Calculated properties

| Formula | Space group | System | Theory | Remark | Theoretical energy gap [eV] | expt. |
|---|---|---|---|---|---|---|
| Pb3GeO8 | R-3, No. 148 | - | GGA-PBEsol | doubtful: the gap is so narrow that the bands may be crossed or inverted | 0.02 | - |
| LuCu4In | F-43m | +2.4% biaxial strain in the (001) plane | r2SCAN meta-GGA | - | 0.00 | - |
| Mg2V2I3Br5 | Cm | - | PBEsol+SOC | not the ground state | 0.94 | - |
| Ca3LaY3O9 | R3 | - | HSE06 hybrid DFT | - | 5.50 | - |
| CuNbO3 | C2/m, No. 12 | (100) plane strained biaxially by +3% | HSE06 hybrid DFT | - | 2.37 | unstrained CuNbO3 (C2/m): band gap 1.89 eV (powder, diffuse reflectance) |
| COSe | R3m | on the lattice of COS | r2SCAN+D3(BJ) | - | 3.99 | - |
| GeSe2 | I-42d | on the lattice of GeS2 | GAM | - | 1.40 | unstrained GeSe2 (amorphous): optical gap 2.24 eV (298 K, approximate) |
| ordered In0.5Ga0.5N | Cm, No. 8 | - | vdW-DF3-opt2 | - | 0.44 | In0.5Ga0.5N (alloy, wurtzite, P63mc): band gap 1.75 eV (film, 295 K, optical absorption) |
| Cs2PbZn2Te4 | C2/m, No. 12 | - | HSE06 hybrid DFT | - | 1.39 | - |
| CdGa2S4 | I-4, No. 82 | at the lattice parameters of ZnGa2S4 | B1WC | - | 3.35 | unstrained CdGa2S4 (I-4): band gap 3.44 eV (298 K, direct; nature of gap disputed, absorption) |
| CsNa2Bi | Fm-3m, No. 225 | at the lattice parameters of CsNa2Sb | HSE06 hybrid DFT | - | 0.70 | - |
| LuAuSTe | R-3m, No. 166 | - | HISS | - | 0.88 | - |
| TiCo3 | R-3m, No. 166 | - | r2SCAN meta-GGA | doubtful | 0.00 | - |
| Cu2CdGeTe4 | I-42m | at 1.5 GPa | HSE06 hybrid DFT | - | 0.79 | - |
| ScLiS2 | R-3m | - | HISS+SOC | - | 3.31 | - |
| orthorhombic MgSiN2 | Pna21 | - | r2SCANh | - | 5.50 | band gap 5.6 eV (wurtzite-type superstructure, orthorhombic, powder, X-ray absorption and emission spectroscopy) |
| La2Si2Te | R-3m, No. 166 | - | HSE06 hybrid DFT | - | 0.00 | - |
| SrHg3Ga | I4mm, No. 107 | - | HSE12 | - | 0.00 | - |
| Sn2Y2Cu2As3P | Cm | - | HSE06 hybrid DFT | - | 0.00 | - |
| ordered Ag2Te0.5Se0.5 | P4mm, No. 99 | - | r2SCAN meta-GGA | - | 0.88 | - |
| Hf2GeN4 | I-42d, No. 122 | +2.4% [001] uniaxial strain | DD-RSH-CAM | - | 3.20 | - |
| Mo3S5Se | Cm, No. 8 | - | HISS+SOC | - | 0.00 | - |
| MgZn3S3Se | Amm2, No. 38 | (001) plane strained biaxially by -2% | PBEsol0 | - | 3.67 | - |
| Mg3Hf4Zr2 | P-1, No. 2 | under 4 GPa pressure | HSE06 hybrid DFT | - | 0.00 | - |
| Y2Mn2Ga | Cmmm, No. 65 | - | HSE06 hybrid DFT | - | 0.00 | - |
| CuGa3P2S2 | P-4m2, No. 115 | at the lattice parameters of CuIn3P2S2 | DFT-LDA | - | 0.00 | - |
| Sr4Pt | P2/m, No. 10 | at the lattice parameters of Ba4Pt | HISS | - | 0.00 | - |
| YZrB4 | P6/mmm | 1 + 1 superlattice | LDA+SOC | - | 0.00 | - |
| In5N2PAs2 | R3m, No. 160 | (0001) plane strained biaxially by +0.8% | HSE06 hybrid DFT | - | 0.00 | - |
| Hg4ZnSe2Te3 | Imm2 | +1.5% shear strain between [001] and [010] | r2SCAN+D3(BJ) | - | 0.00 | - |
| Hf2PtSe6 | P-3m1, No. 164 | - | HSE06+D3(BJ) | - | 0.27 | - |
| In3GaAlN5 | R3m, No. 160 | (10-10) plane strained biaxially by +1.5% | evGW0@r2SCAN | - | 0.77 | - |